DFT results

r2SCAN+U+rVV10 gives Fe2O6W (Pbcn) a formation enthalpy of -1.93 eV/atom.
PBE gives CrMnO4Rb2 (I-4) a formation enthalpy of -1.69 eV/atom.
rev-vdW-DF2 gives F2H2Si (P-43m) a V/N of 16.2 Å^3/atom.
a study of an altermagnet's splitting in HSE06 (with r2SCAN+U's k-mesh correction) predicts that FeVO3F (Cc) (remark: from a coarse k-mesh) has an average altermagnetic splitting ⟨ΔE⟩ from HSE06 of 0.134 eV.
PBE predicts that TiSe (titanium(II) selenide) (Pnma) has a shear modulus μ of 62 GPa and an elastic modulus (E) of 156 GPa.
As measured, Fe17Gd2 (R-3m) has a volume of 13.77 Å³/atom (diffraction). PBE predicts that Th2Zn17-type Fe17Gd2 has a V/N of 13.5 Å^3/atom.
r2SCAN+U predicts that Na2CoCl4 (sodium tetrachlorocobaltate(II)) (Pnma) (remark: the magnetic order is undecided) has a max. atomic moment of 2.59 Bohr magnetons, a magnetisation μ0M of 0.00 T and a ferromagnetic stabilization energy relative to the lowest competing magnetic order of 0.0 meV per magnetic atom.
r2SCAN+rVV10 gives Cl9Cs3Zr2 (R-3m) a calculated smallest direct gap of 0.16 eV.
r2SCAN+rVV10 gives KBaAs (P4/nmm) a V/N of 34.5 Å^3/atom.
r2SCAN gives Cu2MgTi (P4/mmm) a max. atomic moment of 0.39 Bohr magnetons, a magnetisation μ0M of 0.12 T, a Fermi-level spin polarization magnitude of 26 % and a ferromagnetic stabilization energy relative to the lowest competing magnetic order of 0.0 meV per magnetic atom.
r2SCAN gives GaIr3Sr2 (R-3m) a formation enthalpy of -0.41 eV/atom.
r2SCAN gives Ge7Pa3Si2 (Amm2) a formation enthalpy of -0.30 eV/atom.